At the DFT-LDA level, ordered TaAs0.5P0.5 (0 1 0) (Imm2) (d_slab = 3.4 Å) shows an E_vac − E_VBM of 5.09 eV.

According to SevenNet-l3i5 (machine-learned potential), a neutral Zn vacancy defect (Vac_Zn) (next to 1 S and 3 Se) in ordered ZnS0.5Se0.5 (P3m1) (referenced to the elemental phases, 36 atoms per supercell, biaxial ε_∥ = -3% in (0001)) has a defect formation energy of 2.62 eV.

According to PET-MAD-S 1.6 (machine-learned potential), substitutional Cd on the Ga site (Cd_Ga) (next to 2 N) in Ga4NAs2Sb (Pmm2) (on 1 of 16 sublattice sites) has an energy of substitution of -0.18 eV.

According to GGA-PBE, TiCu (P4/mmm) (remark: doubtful: it includes the strain energy of another functional's geometry) has a ΔE_f of 0.00 eV per atom. In the lab, TiCu (P4/nmm) shows a formation enthalpy of -22.2 kJ/mol, or -0.115 eV/atom (powder, calorimetry).

According to GGA-PBE, HfWN2 (P-6m2) has a DOS near E_F (about ±0.4 eV) of 0.182 states/eV per atom.

According to BLYP, neutral Li on the Ti site (Li_Ti) in natisite-type lithium titanium silicate (36 atoms per supercell) has a M_tot per cell of 3 μB and a maximum local spin moment of 1.233 μB.

At the rVV10 level, GeAs5Te9 (P1) (short dopant–dopant distance) shows a shortest Ge–Ge distance of 3.880 Å.

At the HSE06@PBE level, an ultrathin sheet of Sn4TeS3Se4 (P3m1) (2-layer slab) shows a computed direct band gap of 1.300 eV.

At the r²SCAN level, a thin film exposing the (110) face of MgAg2La (ca. 10 Å thick, in the ordered crystal's own setting, outermost La sites occupied by Y) shows a DOS near E_F (about ±0.2 eV) of 0.721 states/eV per atom.

According to PET-OMat-S (machine-learned potential), neutral H in an interstitial position (H_i) in TaSiAs (P4/nmm) (24-atom simulation cell, with respect to the elemental phases) has a defect formation energy of 1.24 eV.

According to rSCAN, TiCrC2 (R-3m) has a DOS near E_F (about ±0.4 eV) of 0.532 states/eV per atom.

At the r²SCAN level, Bi substituting for Ge in GeSiO4 (Cmmm) (1 in 4) shows an energy of substitution of 5.82 eV.

According to optB88-vdW, a neutral Si vacancy defect (Vac_Si) (next to 4 Ge) in ordered Ge0.375Si0.625 (Amm2) (supercell of 32 atoms, under germanium-rich conditions) (remark: doubtful: it includes the strain energy of another functional's geometry) has a defect formation energy of 2.08 eV.

At the PET-OMat-S (machine-learned potential) level, 2H-barium manganite (P6_3/mmc) shows a cell volume per atom of 14.4 Å³ per atom. Measurements on it find a volume of 13.54 Å³/atom (diffraction).

According to r²SCAN, B19 TiPt (1 0 0) (Pmma) (d_slab = 9.1 Å) has a computed E_g of 0.00 eV.

According to PBEsol+D3, substitutional Se on the S site (Se_S) in silver copper sulfide (AgCuS) (Pnma) (on 1 of 8 sublattice sites) has a computed widest band gap in the vicinity of the Fermi level of 0.497 eV and a computed E_LUMO − E_HOMO of 0.497 eV. When undoped AgCuS (room-temperature orthorhombic (beta), Cmc21) is measured, the band gap is 0.9 eV (optical diffuse reflectance).

At the PBE0@PBE level, a neutral O vacancy defect (Vac_O) in silicon dioxide (SiO2) (I4/mcm) (24 atoms per supercell) shows a computed widest band gap in the vicinity of the Fermi level of 5.910 eV and a computed E_LUMO − E_HOMO of 5.910 eV. Experiment gives undoped SiO2 (amorphous) a band gap of 8.9 eV (approximate).

According to GGA-PBEsol, ordered Sn0.25Ge0.625Si0.125 (R3m) (remark: doubtful) has a DOS near E_F (about ±0.4 eV) of 0.136 states/eV per atom.

At the GGA-PBEsol level, Cd2Hg2ZnS5 (Imm2) shows a compression modulus of 64 GPa.

At the GGA-PBEsol level, Pb3S2Se (10-10) (P-3m1) (d_slab = 3.7 Å) shows an average nearest-neighbour interatomic distance of 2.628 Å, a vertical distance between the film's topmost and bottommost nuclei of 3.260 Å and a shortest interatomic distance of 2.518 Å.

At the vdW-DF-C09 level, PdSe2 (Pa-3) shows a DOS near E_F (about ±0.4 eV) of 0.553 states/eV per atom.

According to GGA-PBE, substitutional Si on the Al site (Si_Al) (next to 4 Ag and 8 Al) in AgAl3 (P4/mmm) (-1% equibiaxial strain parallel to (001), Si doping level 16.7%) has a DOS near E_F (about ±0.4 eV) of 0.361 states/eV per atom.

According to r2SCAN+rVV10, an ultrathin sheet of tantalum ditelluride (TaTe2) (R-3m) (3-layer slab) has a DOS near E_F (about ±0.2 eV) of 0.587 states/eV per atom.

At the GGA-PBE level, Y2ScInN4 (0 1 0) (Cm) (d_slab = 6.8 Å) shows a surface energy σ of 1.85 J/m^2.

According to GGA-PBE, N substituting for O in Zr4Pd2O (Fd-3m) (1 in 4) (remark: doubtful: it includes the strain energy of another functional's geometry) has an energy of substitution of 1.41 eV.

According to PBE0@PBE, HfSnS4 (1 1 0) (I4_1/a) (d_slab = 6.6 Å) has a computed direct band gap of 1.483 eV.

According to r²SCAN, B2 ZrRu (1 1 0) (Pm-3m) (d_slab = 4.6 Å) has a surface energy σ of 2.10 J/m^2.

According to GGA-PBE, a neutral Si vacancy defect (Vac_Si) in silicon carbide (SiC) (P6_3/mmc) (48 atoms per supercell) has an average outward displacement of the defect's nearest neighbors of 0.096 Å and a maximum host-atom displacement of 0.540 Å.

At the PET-MAD-S 1.6 (machine-learned potential) level, In4AsP2N (P-42m) shows a cell volume per atom of 23.4 Å³ per atom.

At the PBE+D3 level, a neutral N vacancy (next to 3 Ga and 1 In) in InGa3N4 (Amm2) (under -0.5% of biaxial strain in the (010) plane ({110} on the underlying cubic axes), 32-atom cell) shows a computed widest band gap in the vicinity of the Fermi level of 1.665 eV and a computed E_LUMO − E_HOMO of 0.000 eV. Experiment gives In0.25Ga0.75N (alloy, wurtzite, P63mc) a band gap of 2.71 eV (film, spectroscopic ellipsometry).

At the PBE+D3(BJ) level, NbMoS4 (Cm) shows a lattice parameter a of 11.82 Å, a unit-cell parameter b of 3.233 Å, a cell length c of 5.609 Å, a density of 4.976 g/cm^3, an average nearest-neighbour interatomic distance of 2.415 Å and a lattice parameter β (conventional cell) of 99.09 deg.

According to PBE+D2, an ultrathin sheet of arsenic(III) sulfide (As2S3) (P-1) (1 layer thick) has a computed direct band gap of 2.189 eV. Measurements on bulk As2S3 (phase not stated) find a smallest direct gap of 2.8 eV (single crystal, absorption).